hexagonal FeSn: calculated and measured properties

### Volume
| source | value | notes |
|---|---|---|
| GGA-PBE | 18.03 Å³/atom | calculated |
| the learned potential PET-OMATPES, at its own relaxed structure and not DFT's | 18.39 Å³/atom | calculated |
| r2SCAN meta-GGA | 18.37 Å³/atom | calculated |
| experiment | 18.15 Å³/atom | diffraction |

### Debye temperature
| source | value | notes |
|---|---|---|
| r2SCAN meta-GGA | 324 K | calculated |
| experiment | 311 K | calorimetric, low-temperature heat capacity |

### Resistivity at 300 K
| source | value | notes |
|---|---|---|
| phonons alone in PBEsol, with the spins held in order, at 300 K | 29.66 μΩ cm | calculated |
| GGA-PBEsol | 30 μΩ cm | calculated |
| experiment | 75 μΩ cm | single crystal, along c, 295 K, low end of the abstract's range over current directions |
| experiment | 175 μΩ cm | single crystal, in the basal plane, 295 K, high end of the abstract's range over current directions |